Relaxed structures from a DFT study of Fe on Bi's site in Bi2Se3 (R-3m)

They can include metastable forms and reference structures, such as a clean host or a free molecule. Learned potentials proposed many of the starting structures, and made any amorphous part.

A periodic cell (Bi19FeSe30, charge -1, atomic moments summing to 3.7 μB), relaxed in r2SCAN+rVV10:
50
Lattice="-10.3616 3.5894 0 -4.1447 -4.7858 -9.76 -6.217 -5.9823 9.76" pbc="T T T"
Bi -12.435 -2.395 -7.82
Bi -8.289 -2.392 -7.818
Se -14.522 -3.594 -6.281
Se -10.353 -3.59 -6.286
Se -6.235 -3.594 -6.278
Se -12.417 0.028 -6.28
Se -16.593 -4.797 -3.462
Se -12.459 -4.8 -3.46
Se -8.295 -4.805 -3.456
Se -14.51 -1.209 -3.478
Se -6.216 -1.2 -3.457
Se -10.324 -1.221 -3.43
Bi -18.681 -5.99 -1.907
Bi -14.53 -5.951 -1.891
Bi -10.374 -5.989 -1.915
Bi -6.209 -5.988 -1.913
Bi -12.44 -2.397 -1.896
Bi -8.26 -2.408 -1.89
Bi -4.139 -2.394 -1.93
Bi -10.385 1.184 -1.88
Se -10.368 -10.758 -0.001
Se -16.595 -7.186 0
Se -12.435 -7.187 -0.005
Se -8.3 -7.188 -0.003
Se -10.354 -3.59 -0.005
Se -8.305 -0.001 -0.001
Se -4.154 0.008 -0.004
Se -6.08 -3.654 0.072
Se -14.499 -3.459 0.05
Se -12.575 -0.079 0.081
Fe -14.496 -1.186 1.768
Bi -8.203 -4.79 1.943
Bi -16.539 -4.712 1.947
Bi -12.45 -4.726 1.936
Bi -6.189 -1.267 1.94
Bi -2.119 -1.263 1.937
Bi -10.438 -1.217 1.931
Bi -10.368 -8.365 1.959
Se -5.975 -5.854 3.275
Se -4.148 -2.617 3.272
Se -12.651 -2.28 3.275
Se -14.496 -5.952 3.486
Se -10.341 -5.944 3.474
Se -8.299 -2.4 3.473
Se -8.277 -7.182 6.285
Se -14.563 -3.619 6.31
Se -10.393 -3.557 6.307
Se -6.225 -3.596 6.283
Bi -8.301 -4.77 7.838
Bi -12.463 -4.77 7.865

A periodic cell (Bi19FeSe30, charge +1, atomic moments summing to 2.1 μB), relaxed in r2SCAN+rVV10:
50
Lattice="-10.3616 3.5894 0 -4.1447 -4.7858 -9.76 -6.217 -5.9823 9.76" pbc="T T T"
Se -4.178 -4.787 -9.741
Bi -12.406 -2.382 -7.787
Bi -8.289 -2.412 -7.8
Se -14.508 -3.58 -6.281
Se -10.346 -3.63 -6.266
Se -6.242 -3.611 -6.254
Se -12.406 0.044 -6.246
Se -16.61 -4.795 -3.473
Se -8.29 -4.819 -3.461
Se -14.495 -1.218 -3.478
Se -6.214 -1.186 -3.455
Se -12.469 -4.787 -3.446
Se -10.309 -1.228 -3.442
Bi -18.671 -5.971 -1.899
Bi -14.536 -5.997 -1.934
Bi -10.377 -5.99 -1.892
Bi -6.223 -5.994 -1.934
Bi -12.447 -2.407 -1.904
Bi -8.301 -2.397 -1.938
Bi -4.137 -2.393 -1.946
Bi -10.344 1.227 -1.914
Se -16.592 -7.16 0.024
Se -12.449 -7.155 0.021
Se -8.305 -7.199 0.005
Se -10.33 -3.586 0.013
Se -8.301 -0.016 0.037
Se -4.165 -0.005 -0.003
Se -5.949 -3.739 0.173
Se -14.49 -3.307 0.176
Se -12.669 -0.122 0.176
Fe -14.502 -1.19 1.607
Bi -12.459 -4.76 1.925
Bi -8.241 -4.774 1.937
Bi -16.542 -4.743 1.937
Bi -6.215 -1.264 1.924
Bi -2.081 -1.255 1.929
Bi -10.416 -1.189 1.924
Bi -10.37 -8.368 2.002
Se -5.825 -5.759 3.167
Se -4.152 -2.836 3.154
Se -12.83 -2.17 3.152
Se -14.49 -5.961 3.485
Se -10.346 -5.935 3.503
Se -8.313 -2.396 3.473
Se -8.256 -7.165 6.287
Se -14.565 -3.632 6.308
Se -6.234 -3.594 6.312
Se -10.417 -3.532 6.294
Bi -12.453 -4.787 7.889
Bi -8.292 -4.768 7.86

A periodic cell (Bi19FeSe30, charge +1, atomic moments summing to 3.7 μB), relaxed in r2SCAN+rVV10 with forces of up to 0.24 eV/Å left:
50
Lattice="-10.3616 3.5894 0 -4.1447 -4.7858 -9.76 -6.217 -5.9823 9.76" pbc="T T T"
Se -4.159 -4.779 -9.753
Bi -12.434 -2.38 -7.801
Bi -8.286 -2.417 -7.804
Se -14.521 -3.573 -6.264
Se -10.355 -3.599 -6.255
Se -6.221 -3.602 -6.252
Se -12.391 0.044 -6.265
Se -16.603 -4.799 -3.495
Se -12.447 -4.794 -3.479
Se -8.283 -4.792 -3.467
Se -14.479 -1.217 -3.483
Se -6.22 -1.208 -3.47
Se -10.294 -1.234 -3.432
Bi -18.684 -5.963 -1.909
Bi -14.527 -5.962 -1.915
Bi -10.366 -5.997 -1.921
Bi -6.212 -6.021 -1.94
Bi -12.45 -2.438 -1.914
Bi -8.301 -2.399 -1.916
Bi -4.139 -2.399 -1.934
Bi -10.331 1.229 -1.894
Se -16.586 -7.152 0.02
Se -12.442 -7.154 0.018
Se -8.293 -7.191 0.001
Se -14.489 -3.555 -0.004
Se -10.324 -3.605 0.028
Se -8.33 -0.006 0.044
Se -4.172 -0.003 -0.001
Se -5.925 -3.763 0.226
Se -12.715 -0.161 0.215
Fe -14.511 -1.08 1.749
Bi -16.529 -4.771 1.889
Bi -12.476 -4.775 1.893
Bi -8.26 -4.765 1.939
Bi -10.404 -1.175 1.93
Bi -10.352 -8.362 1.976
Bi -6.199 -1.228 1.978
Bi -2.098 -1.221 1.959
Se -5.812 -5.745 3.163
Se -12.834 -2.163 3.164
Se -4.142 -2.599 3.329
Se -14.497 -5.977 3.48
Se -10.349 -5.945 3.495
Se -8.326 -2.39 3.499
Se -8.273 -7.192 6.28
Se -14.579 -3.623 6.289
Se -10.424 -3.599 6.26
Se -6.247 -3.604 6.273
Bi -12.433 -4.797 7.846
Bi -8.324 -4.777 7.826

A periodic cell (Bi19FeSe30, charge +3), relaxed in r2SCAN+rVV10 with forces of up to 0.10 eV/Å left:
50
Lattice="-10.3616 3.5894 0 -4.1447 -4.7858 -9.76 -6.217 -5.9823 9.76" pbc="T T T"
Bi -8.27 -2.462 -7.804
Bi -12.367 -2.305 -7.746
Se -10.336 -3.626 -6.252
Se -6.204 -3.619 -6.262
Se -14.494 -3.515 -6.243
Se -12.36 0.107 -6.247
Se -16.612 -4.797 -3.5
Se -12.486 -4.805 -3.471
Se -8.307 -4.791 -3.498
Se -14.479 -1.198 -3.486
Se -10.257 -1.235 -3.449
Se -6.129 -1.219 -3.436
Bi -12.502 -2.413 -1.971
Bi -8.279 -2.433 -1.978
Bi -18.678 -5.955 -1.91
Bi -10.367 -6.022 -1.939
Bi -6.24 -6.013 -1.948
Bi -14.544 -5.94 -1.943
Bi -4.119 -2.414 -1.893
Bi -10.388 1.203 -1.914
Se -10.385 -10.74 -0.01
Se -16.601 -7.154 0.043
Se -8.291 -7.178 -0.011
Se -12.441 -7.146 0.011
Se -4.151 0 -0.021
Se -10.229 -3.632 0.128
Se -14.488 -3.275 0.067
Se -5.945 -3.773 0.226
Se -8.437 -0.036 0.159
Se -12.63 -0.211 0.263
Fe -14.49 -0.976 1.496
Bi -16.498 -4.799 1.86
Bi -12.586 -4.82 1.866
Bi -8.456 -4.726 1.907
Bi -6.173 -1.253 1.927
Bi -2.037 -1.216 1.908
Bi -10.358 -8.358 1.97
Bi -10.237 -1.047 1.958
Se -4.121 -2.753 3.08
Se -15.705 -2.208 3.223
Se -13.374 -2.272 3.275
Se -14.517 -6.027 3.471
Se -10.442 -5.901 3.47
Se -8.259 -2.375 3.485
Se -8.284 -7.178 6.288
Se -6.232 -3.607 6.264
Se -10.458 -3.532 6.287
Se -14.592 -3.662 6.365
Bi -12.387 -4.768 7.848
Bi -8.276 -4.772 7.846

A periodic cell (Bi19FeSe30, charge +3, atomic moments summing to 2.3 μB), relaxed in r2SCAN+rVV10 with forces of up to 0.11 eV/Å left:
50
Lattice="-10.3616 3.5894 0 -4.1447 -4.7858 -9.76 -6.217 -5.9823 9.76" pbc="T T T"
Se -4.172 -4.787 -9.724
Bi -12.415 -2.391 -7.768
Bi -8.29 -2.42 -7.786
Se -14.51 -3.578 -6.27
Se -6.235 -3.629 -6.254
Se -10.345 -3.637 -6.247
Se -12.423 0.041 -6.239
Se -16.602 -4.794 -3.494
Se -12.44 -4.794 -3.47
Se -8.266 -4.826 -3.478
Se -14.485 -1.21 -3.486
Se -6.212 -1.18 -3.479
Se -10.325 -1.236 -3.447
Bi -14.519 -6.001 -1.955
Bi -8.305 -2.395 -1.963
Bi -18.65 -5.968 -1.918
Bi -10.355 -6.008 -1.907
Bi -6.21 -5.993 -1.947
Bi -12.446 -2.412 -1.926
Bi -4.143 -2.379 -1.947
Bi -10.345 1.244 -1.926
Se -8.306 -7.202 0.004
Se -16.566 -7.131 0.042
Se -12.45 -7.146 0.016
Se -10.328 -3.608 0.022
Se -8.295 -0.014 0.042
Se -4.16 0.009 -0.003
Se -5.954 -3.759 0.2
Se -14.498 -3.309 0.215
Se -12.693 -0.146 0.181
Fe -14.517 -1.184 1.654
Bi -16.566 -4.783 1.932
Bi -12.472 -4.763 1.941
Bi -8.28 -4.748 1.935
Bi -10.411 -1.179 1.928
Bi -6.237 -1.24 1.929
Bi -2.059 -1.231 1.917
Bi -10.366 -8.357 2.001
Se -5.841 -5.753 3.164
Se -4.152 -2.828 3.155
Se -12.81 -2.172 3.182
Se -14.517 -5.967 3.5
Se -10.354 -5.924 3.515
Se -8.33 -2.376 3.48
Se -8.274 -7.172 6.287
Se -14.567 -3.632 6.289
Se -6.212 -3.609 6.293
Se -10.402 -3.538 6.287
Bi -12.449 -4.8 7.865
Bi -8.29 -4.763 7.858

A periodic cell (Bi19FeSe30, charge -3), relaxed in r2SCAN+rVV10:
50
Lattice="-10.3616 3.5894 0 -4.1447 -4.7858 -9.76 -6.217 -5.9823 9.76" pbc="T T T"
Se -4.174 -4.777 -9.727
Bi -12.42 -2.416 -7.791
Bi -8.28 -2.414 -7.814
Se -14.543 -3.63 -6.313
Se -10.343 -3.644 -6.304
Se -6.253 -3.644 -6.293
Se -12.389 0.031 -6.303
Se -16.608 -4.843 -3.417
Se -12.461 -4.83 -3.417
Se -8.293 -4.839 -3.424
Se -14.5 -1.225 -3.431
Se -10.27 -1.22 -3.383
Se -6.2 -1.19 -3.429
Bi -18.691 -6.005 -1.863
Bi -14.543 -5.976 -1.863
Bi -10.372 -6.003 -1.883
Bi -6.21 -6.011 -1.878
Bi -12.427 -2.421 -1.882
Bi -8.249 -2.414 -1.901
Bi -4.128 -2.409 -1.901
Bi -10.379 1.19 -1.837
Se -16.597 -7.192 0.027
Se -12.437 -7.194 0.023
Se -8.309 -7.206 0.005
Se -10.336 -3.606 -0.027
Se -8.296 -0.017 0
Se -4.171 -0.012 0.006
Se -5.974 -3.746 0.114
Se -14.466 -3.319 0.121
Se -12.652 -0.151 0.113
Fe -14.497 -1.205 1.593
Bi -8.181 -4.801 1.931
Bi -16.499 -4.701 1.928
Bi -12.433 -4.718 1.926
Bi -6.192 -1.323 1.922
Bi -2.133 -1.32 1.919
Bi -10.448 -1.243 1.917
Bi -10.365 -8.375 2.002
Se -5.8 -5.747 3.105
Se -4.168 -2.858 3.108
Se -12.822 -2.175 3.087
Se -14.476 -5.947 3.454
Se -10.313 -5.927 3.479
Se -8.317 -2.428 3.458
Se -8.25 -7.183 6.327
Se -14.586 -3.643 6.35
Se -6.228 -3.625 6.326
Se -10.404 -3.522 6.369
Bi -12.478 -4.792 7.923
Bi -8.298 -4.776 7.882

A periodic cell (Bi19FeSe30, charge -3, atomic moments summing to 3.7 μB), relaxed in r2SCAN+rVV10 with forces of up to 0.10 eV/Å left:
50
Lattice="-10.3616 3.5894 0 -4.1447 -4.7858 -9.76 -6.217 -5.9823 9.76" pbc="T T T"
Se -4.169 -4.778 -9.74
Bi -12.428 -2.4 -7.829
Bi -8.281 -2.394 -7.841
Se -14.531 -3.605 -6.324
Se -10.352 -3.615 -6.321
Se -6.225 -3.607 -6.322
Se -12.393 0.036 -6.326
Se -16.604 -4.817 -3.418
Se -12.456 -4.814 -3.426
Se -8.283 -4.806 -3.437
Se -14.486 -1.205 -3.449
Se -10.286 -1.215 -3.399
Se -6.197 -1.185 -3.433
Bi -18.693 -5.995 -1.889
Bi -10.374 -5.984 -1.918
Bi -6.211 -5.987 -1.906
Bi -12.428 -2.395 -1.902
Bi -8.242 -2.406 -1.878
Bi -4.131 -2.393 -1.908
Bi -14.539 -5.946 -1.849
Bi -10.395 1.185 -1.838
Se -16.595 -7.177 0.012
Se -12.427 -7.178 0.006
Se -8.29 -7.181 -0.005
Se -10.336 -3.593 -0.022
Se -14.479 -3.481 0.012
Se -12.564 -0.083 0.049
Se -8.311 -0.01 0.006
Se -4.171 0.001 0.007
Se -6.068 -3.678 0.06
Fe -14.531 -1.156 1.826
Bi -10.355 -8.36 1.94
Bi -8.212 -4.785 1.917
Bi -16.527 -4.704 1.922
Bi -12.443 -4.715 1.904
Bi -6.198 -1.274 1.937
Bi -2.12 -1.266 1.925
Bi -10.446 -1.223 1.908
Se -12.69 -2.254 3.242
Se -5.991 -5.836 3.264
Se -4.168 -2.623 3.267
Se -14.476 -5.946 3.442
Se -10.338 -5.928 3.442
Se -8.334 -2.398 3.445
Se -8.273 -7.183 6.316
Se -14.571 -3.623 6.342
Se -10.403 -3.557 6.34
Se -6.239 -3.607 6.316
Bi -12.468 -4.766 7.882
Bi -8.32 -4.767 7.852

A periodic cell (Bi19FeSe30, charge -2, atomic moments summing to 3.1 μB), relaxed in r2SCAN+rVV10:
50
Lattice="-10.3616 3.5894 0 -4.1447 -4.7858 -9.76 -6.217 -5.9823 9.76" pbc="T T T"
Se -4.163 -4.779 -9.743
Bi -12.426 -2.404 -7.824
Bi -8.284 -2.396 -7.83
Se -14.528 -3.599 -6.306
Se -10.35 -3.611 -6.302
Se -6.233 -3.61 -6.299
Se -12.412 0.026 -6.302
Se -8.293 -4.807 -3.453
Se -14.507 -1.208 -3.467
Se -16.596 -4.805 -3.439
Se -12.455 -4.804 -3.444
Se -10.318 -1.218 -3.412
Se -6.211 -1.189 -3.449
Bi -18.683 -5.989 -1.898
Bi -10.372 -5.984 -1.907
Bi -6.212 -5.98 -1.906
Bi -14.528 -5.949 -1.874
Bi -12.434 -2.395 -1.897
Bi -8.248 -2.405 -1.889
Bi -4.142 -2.398 -1.921
Bi -10.388 1.188 -1.863
Se -16.592 -7.177 0.007
Se -12.434 -7.179 0.005
Se -8.303 -7.186 -0.001
Se -10.351 -3.586 -0.019
Se -8.288 -0.006 -0.002
Se -4.16 0 0
Se -6.083 -3.658 0.062
Se -14.497 -3.447 0.062
Se -12.549 -0.068 0.055
Fe -14.531 -1.182 1.758
Bi -8.207 -4.801 1.94
Bi -16.538 -4.715 1.939
Bi -12.441 -4.708 1.927
Bi -6.194 -1.28 1.926
Bi -2.116 -1.267 1.921
Bi -10.436 -1.236 1.933
Bi -10.37 -8.36 1.953
Se -5.989 -5.852 3.271
Se -4.152 -2.648 3.255
Se -12.668 -2.255 3.254
Se -14.489 -5.948 3.465
Se -10.339 -5.941 3.47
Se -8.303 -2.409 3.466
Se -8.268 -7.177 6.306
Se -14.556 -3.613 6.321
Se -6.232 -3.596 6.303
Se -10.394 -3.54 6.323
Bi -8.311 -4.762 7.845
Bi -12.471 -4.771 7.875

A periodic cell (Bi19FeSe30, atomic moments summing to 4.5 μB), relaxed in r2SCAN+rVV10 with forces of up to 0.12 eV/Å left:
50
Lattice="-10.3616 3.5894 0 -4.1447 -4.7858 -9.76 -6.217 -5.9823 9.76" pbc="T T T"
Se -4.164 -4.782 -9.743
Bi -12.417 -2.384 -7.798
Bi -8.292 -2.409 -7.809
Se -14.517 -3.585 -6.273
Se -10.347 -3.611 -6.264
Se -6.238 -3.615 -6.266
Se -12.415 0.035 -6.255
Se -16.594 -4.803 -3.475
Se -12.459 -4.797 -3.463
Se -8.287 -4.802 -3.475
Se -14.511 -1.209 -3.487
Se -6.221 -1.193 -3.47
Se -10.341 -1.217 -3.443
Bi -18.673 -5.981 -1.913
Bi -14.523 -5.961 -1.899
Bi -10.365 -5.99 -1.916
Bi -6.221 -5.987 -1.923
Bi -12.435 -2.393 -1.919
Bi -8.26 -2.415 -1.889
Bi -4.151 -2.39 -1.938
Bi -10.379 1.187 -1.903
Se -16.593 -7.171 0.012
Se -12.437 -7.169 0.012
Se -8.305 -7.194 0.005
Se -10.349 -3.587 0.003
Se -8.296 -0.006 0.02
Se -4.157 0.007 -0.002
Se -6.102 -3.65 0.058
Se -14.506 -3.383 0.122
Se -12.621 -0.104 0.111
Fe -14.444 -1.228 1.801
Bi -12.448 -4.759 1.933
Bi -8.239 -4.78 1.918
Bi -16.544 -4.728 1.94
Bi -6.202 -1.261 1.917
Bi -2.094 -1.257 1.923
Bi -10.402 -1.197 1.924
Bi -10.365 -8.372 1.968
Se -5.944 -5.816 3.246
Se -4.149 -2.707 3.241
Se -12.674 -2.254 3.27
Se -14.495 -5.961 3.492
Se -10.346 -5.941 3.495
Se -8.307 -2.396 3.475
Se -8.27 -7.179 6.278
Se -14.571 -3.622 6.296
Se -6.227 -3.593 6.274
Se -10.398 -3.529 6.295
Bi -8.299 -4.766 7.839
Bi -12.457 -4.775 7.858

A periodic cell (Bi19FeSe30, charge +2, atomic moments summing to 2.9 μB), relaxed in r2SCAN+rVV10:
50
Lattice="-10.3616 3.5894 0 -4.1447 -4.7858 -9.76 -6.217 -5.9823 9.76" pbc="T T T"
Bi -12.406 -2.387 -7.781
Bi -8.283 -2.424 -7.801
Se -14.512 -3.571 -6.274
Se -10.344 -3.634 -6.262
Se -6.229 -3.623 -6.257
Se -12.399 0.036 -6.245
Se -16.618 -4.796 -3.487
Se -12.456 -4.784 -3.454
Se -8.278 -4.82 -3.464
Se -14.491 -1.217 -3.484
Se -6.207 -1.183 -3.465
Se -10.318 -1.238 -3.44
Bi -4.141 -2.387 -1.951
Bi -18.665 -5.961 -1.913
Bi -14.53 -5.991 -1.945
Bi -10.368 -6.001 -1.895
Bi -6.223 -5.995 -1.941
Bi -12.448 -2.41 -1.92
Bi -8.301 -2.4 -1.94
Bi -10.347 1.236 -1.923
Se -12.447 -7.151 0.02
Se -8.3 -7.205 0.007
Se -16.587 -7.148 0.033
Se -10.32 -3.593 0.025
Se -8.3 -0.019 0.041
Se -4.169 -0.002 -0.01
Se -0.043 -0.01 0.029
Se -5.954 -3.744 0.181
Se -14.491 -3.288 0.213
Se -12.691 -0.131 0.185
Fe -14.513 -1.188 1.645
Bi -16.546 -4.781 1.935
Bi -12.463 -4.774 1.935
Bi -8.27 -4.761 1.925
Bi -10.407 -1.175 1.929
Bi -6.224 -1.245 1.922
Bi -2.061 -1.232 1.924
Bi -10.358 -8.367 1.994
Se -5.835 -5.76 3.167
Se -4.153 -2.83 3.161
Se -12.81 -2.176 3.175
Se -14.493 -5.978 3.492
Se -10.345 -5.931 3.507
Se -8.329 -2.382 3.468
Se -8.266 -7.168 6.282
Se -14.572 -3.629 6.294
Se -6.233 -3.598 6.3
Se -10.416 -3.525 6.291
Bi -12.452 -4.791 7.877
Bi -8.294 -4.761 7.854

A periodic cell (Bi19FeSe30, charge +1, atomic moments summing to 3.7 μB), relaxed in r2SCAN+rVV10 with forces of up to 0.20 eV/Å left:
50
Lattice="-10.3616 3.5894 0 -4.1447 -4.7858 -9.76 -6.217 -5.9823 9.76" pbc="T T T"
Se -4.172 -4.789 -9.742
Bi -12.41 -2.404 -7.788
Bi -8.298 -2.424 -7.81
Se -14.52 -3.578 -6.291
Se -10.344 -3.635 -6.251
Se -6.241 -3.629 -6.274
Se -12.432 0.014 -6.233
Se -16.582 -4.786 -3.493
Se -12.459 -4.788 -3.452
Se -8.292 -4.813 -3.474
Se -10.317 -1.251 -3.461
Se -14.52 -1.213 -3.474
Se -6.231 -1.194 -3.469
Bi -18.647 -5.981 -1.945
Bi -14.52 -5.991 -1.929
Bi -10.369 -6.002 -1.893
Bi -6.235 -5.993 -1.922
Bi -12.435 -2.386 -1.907
Bi -8.309 -2.399 -1.936
Bi -4.125 -2.376 -1.945
Bi -10.384 1.207 -1.905
Se -12.402 0.034 -0.065
Se -16.599 -7.17 0.017
Se -12.448 -7.162 0.023
Se -8.317 -7.194 0.021
Se -10.362 -3.589 0.011
Se -8.304 -0.015 0.019
Se -4.158 0 0.003
Se -5.938 -3.762 0.223
Se -14.522 -3.249 0.237
Fe -14.716 -1.295 1.806
Bi -12.497 -4.753 1.933
Bi -6.228 -1.265 1.926
Bi -2.073 -1.251 1.859
Bi -10.425 -1.163 1.88
Bi -10.386 -8.362 1.989
Bi -16.597 -4.767 1.976
Bi -8.303 -4.794 1.963
Se -4.166 -2.855 3.147
Se -12.86 -2.161 3.154
Se -6.071 -5.884 3.351
Se -14.514 -5.972 3.504
Se -10.395 -5.924 3.523
Se -8.334 -2.381 3.47
Se -8.286 -7.167 6.261
Se -14.479 -3.57 6.253
Se -6.231 -3.595 6.277
Se -10.395 -3.506 6.273
Bi -12.468 -4.756 7.835
Bi -8.297 -4.769 7.843

A periodic cell (Bi19FeSe30, atomic moments summing to 4.5 μB), relaxed in r2SCAN+rVV10 with forces of up to 0.18 eV/Å left:
50
Lattice="-10.3616 3.5894 0 -4.1447 -4.7858 -9.76 -6.217 -5.9823 9.76" pbc="T T T"
Bi -12.426 -2.422 -7.786
Bi -8.289 -2.441 -7.801
Se -14.522 -3.612 -6.268
Se -10.346 -3.643 -6.251
Se -6.233 -3.641 -6.258
Se -12.413 0 -6.247
Se -16.586 -4.822 -3.467
Se -12.458 -4.819 -3.452
Se -8.285 -4.829 -3.459
Se -14.503 -1.24 -3.464
Se -6.225 -1.232 -3.46
Se -10.314 -1.265 -3.426
Bi -18.665 -6.019 -1.93
Bi -14.521 -5.982 -1.886
Bi -10.367 -6.023 -1.908
Bi -6.218 -6.023 -1.901
Bi -12.44 -2.424 -1.89
Bi -8.281 -2.432 -1.896
Bi -4.137 -2.419 -1.913
Bi -10.391 1.165 -1.862
Se -16.593 -7.197 0.025
Se -12.438 -7.196 0.025
Se -8.307 -7.215 0.021
Se -10.347 -3.626 0.024
Se -12.482 -0.043 0.018
Se -8.291 -0.035 0.034
Se -4.156 -0.027 0.013
Se -10.378 3.56 0.029
Se -14.51 -3.453 0.105
Se -5.99 -3.746 0.166
Bi -16.558 -4.788 1.929
Bi -12.477 -4.761 1.933
Bi -8.273 -4.805 1.939
Bi -6.218 -1.287 1.943
Bi -2.092 -1.277 1.908
Fe -14.653 -1.241 1.926
Bi -10.426 -1.214 1.919
Bi -10.372 -8.387 1.989
Se -12.736 -2.242 3.23
Se -6.01 -5.89 3.33
Se -4.15 -2.725 3.265
Se -14.508 -5.99 3.496
Se -10.36 -5.961 3.505
Se -8.32 -2.417 3.49
Se -8.274 -7.212 6.291
Se -14.523 -3.621 6.283
Se -10.394 -3.562 6.289
Se -6.233 -3.626 6.282
Bi -12.46 -4.794 7.836
Bi -8.314 -4.796 7.849

A periodic cell (Bi19FeSe30, charge -1, atomic moments summing to 3.7 μB), relaxed in r2SCAN+rVV10:
50
Lattice="-10.3616 3.5894 0 -4.1447 -4.7858 -9.76 -6.217 -5.9823 9.76" pbc="T T T"
Bi -12.422 -2.373 -7.833
Bi -8.277 -2.371 -7.832
Se -14.504 -3.568 -6.29
Se -10.336 -3.568 -6.292
Se -6.215 -3.567 -6.289
Se -12.402 0.048 -6.289
Se -16.575 -4.769 -3.471
Se -12.436 -4.777 -3.465
Se -8.276 -4.781 -3.456
Se -14.488 -1.195 -3.474
Se -6.203 -1.197 -3.458
Se -10.293 -1.21 -3.423
Bi -18.664 -5.968 -1.921
Bi -10.361 -5.97 -1.924
Bi -6.195 -5.971 -1.914
Bi -14.514 -5.927 -1.896
Bi -12.422 -2.38 -1.89
Bi -8.249 -2.385 -1.894
Bi -4.121 -2.383 -1.923
Bi -10.367 1.209 -1.868
Se -10.346 -10.741 -0.009
Se -16.576 -7.17 -0.013
Se -12.421 -7.166 -0.013
Se -8.282 -7.167 -0.009
Se -10.34 -3.575 -0.004
Se -14.482 -3.535 -0.013
Se -8.288 0.012 0.006
Se -4.138 0.024 -0.009
Se -6.016 -3.666 0.116
Se -12.533 -0.047 0.065
Bi -10.351 -8.336 1.948
Bi -8.197 -4.77 1.947
Bi -16.528 -4.693 1.939
Bi -12.448 -4.704 1.916
Bi -10.425 -1.185 1.916
Bi -6.183 -1.233 1.942
Bi -2.1 -1.223 1.934
Fe -14.533 -1.078 1.868
Se -12.669 -2.238 3.243
Se -5.98 -5.844 3.29
Se -4.127 -2.538 3.315
Se -14.482 -5.935 3.475
Se -10.336 -5.928 3.466
Se -8.287 -2.38 3.473
Se -8.259 -7.175 6.288
Se -14.538 -3.595 6.303
Se -10.384 -3.575 6.279
Se -6.215 -3.578 6.271
Bi -8.3 -4.751 7.816
Bi -12.44 -4.749 7.843

A periodic cell (Bi19FeSe30, charge -1, atomic moments summing to 3.7 μB), relaxed in r2SCAN+rVV10:
50
Lattice="-10.3616 3.5894 0 -4.1447 -4.7858 -9.76 -6.217 -5.9823 9.76" pbc="T T T"
Bi -12.434 -2.394 -7.819
Bi -8.287 -2.392 -7.814
Se -14.515 -3.589 -6.278
Se -10.347 -3.588 -6.278
Se -6.224 -3.586 -6.273
Se -12.414 0.026 -6.274
Se -16.58 -4.782 -3.451
Se -14.495 -1.214 -3.455
Se -12.445 -4.797 -3.449
Se -8.286 -4.801 -3.438
Se -10.298 -1.236 -3.405
Se -6.213 -1.215 -3.446
Bi -18.674 -5.991 -1.91
Bi -10.37 -5.989 -1.904
Bi -6.205 -5.988 -1.896
Bi -14.522 -5.942 -1.876
Bi -12.435 -2.405 -1.872
Bi -8.26 -2.4 -1.884
Bi -4.133 -2.399 -1.905
Bi -10.379 1.19 -1.846
Se -10.353 -10.759 0.004
Se -16.586 -7.19 0.002
Se -12.43 -7.184 0.006
Se -8.293 -7.183 0.01
Se -14.494 -3.552 0.003
Se -10.35 -3.596 0.011
Se -12.487 -0.031 0.037
Se -8.295 -0.007 0.02
Se -4.145 0.003 0.012
Se -6.001 -3.7 0.161
Bi -12.467 -4.717 1.925
Bi -10.436 -1.199 1.925
Bi -2.115 -1.24 1.943
Fe -14.612 -1.105 1.944
Bi -10.366 -8.353 1.964
Bi -8.22 -4.789 1.969
Bi -16.545 -4.717 1.962
Bi -6.196 -1.254 1.956
Se -12.694 -2.245 3.243
Se -6.029 -5.882 3.344
Se -4.139 -2.549 3.34
Se -14.494 -5.954 3.494
Se -10.356 -5.947 3.482
Se -8.299 -2.395 3.491
Se -8.274 -7.195 6.306
Se -14.525 -3.601 6.308
Se -10.389 -3.587 6.293
Se -6.226 -3.596 6.286
Bi -12.451 -4.76 7.849
Bi -8.311 -4.768 7.83

A periodic cell (Bi19FeSe30, atomic moments summing to 4.5 μB), relaxed in r2SCAN+rVV10 with forces of up to 0.12 eV/Å left:
50
Lattice="-10.3616 3.5894 0 -4.1447 -4.7858 -9.76 -6.217 -5.9823 9.76" pbc="T T T"
Se -4.16 -4.783 -9.742
Bi -12.42 -2.392 -7.801
Bi -8.288 -2.405 -7.811
Se -14.519 -3.587 -6.273
Se -10.345 -3.612 -6.264
Se -6.235 -3.612 -6.267
Se -12.411 0.033 -6.257
Se -16.593 -4.804 -3.478
Se -12.459 -4.798 -3.464
Se -8.288 -4.799 -3.473
Se -14.504 -1.21 -3.488
Se -6.22 -1.195 -3.469
Se -10.321 -1.226 -3.436
Bi -18.673 -5.983 -1.913
Bi -14.524 -5.964 -1.902
Bi -10.366 -5.993 -1.913
Bi -6.216 -5.994 -1.928
Bi -12.437 -2.401 -1.911
Bi -8.271 -2.407 -1.902
Bi -4.139 -2.389 -1.942
Bi -10.375 1.195 -1.886
Se -16.593 -7.173 0.014
Se -12.436 -7.174 0.01
Se -8.303 -7.191 0.005
Se -10.348 -3.589 0.003
Se -8.293 -0.005 0.02
Se -4.156 0.005 0
Se -6.036 -3.689 0.106
Se -14.504 -3.388 0.11
Se -12.596 -0.087 0.091
Fe -14.519 -1.195 1.741
Bi -8.241 -4.783 1.932
Bi -16.549 -4.735 1.943
Bi -12.455 -4.738 1.936
Bi -6.201 -1.261 1.93
Bi -2.094 -1.256 1.922
Bi -10.42 -1.203 1.93
Bi -10.367 -8.367 1.97
Se -4.145 -2.704 3.244
Se -12.707 -2.237 3.246
Se -5.95 -5.826 3.255
Se -14.497 -5.959 3.491
Se -10.349 -5.938 3.498
Se -8.309 -2.397 3.481
Se -8.266 -7.182 6.278
Se -14.565 -3.619 6.296
Se -6.226 -3.595 6.275
Se -10.397 -3.532 6.294
Bi -8.301 -4.765 7.84
Bi -12.461 -4.773 7.86
